DFT results

At the PET-OMat-S (machine-learned potential) level, Ni₂TeCS₂ in P2₁, #4 shows a volume per atom of 15.7 Å³ per atom. At the DFT-LDA level, Ti₈C₅ in R3̄m, #166 (-3.6% biaxial strain in the (0001) plane) shows a volume per atom of 11.2 Å³ per atom. According to CHGNet 0.3.0 (machine-learned potential), CsAgO in I4/mmm, #139 has a volume per atom of 28.2 Å³ per atom. Measurements on it find a volume of 26.96 Å³/atom (diffraction). According to PET-OMAD-S (machine-learned potential), Sr3P4 in Fdd2 (+4.5% uniaxial strain along [001]) has a volume per atom of 25.7 Å³ per atom. Measurements on unstrained Sr3P4 (Fdd2) find a volume of 25.90 Å³/atom (diffraction). According to r²SCAN+rVV10, YAlO₃ in P3m1, #156 has a volume per atom of 12.0 Å³ per atom. Experiment gives YAlO3 (P63/mmc) a volume of 12.34 Å³/atom (diffraction). At the PET-OMat-S (machine-learned potential) level, Li₂O in Pn3̄m, #224 (at 2 GPa) shows a volume per atom of 11.7 Å³ per atom. In experiments on Li2O (Fm-3m) at ambient pressure, the volume is 8.23 Å³/atom (diffraction). According to rev-vdW-DF2, WMoTe₄ in Cm, #8 (+2% biaxial strain in the (100) plane) has a volume per atom of 26.4 Å³ per atom. According to r²SCAN, CeO2 in P42/mnm has a volume per atom of 15.7 Å³ per atom. When CeO2 (Fm-3m) is measured, the volume is 13.20 Å³/atom (diffraction).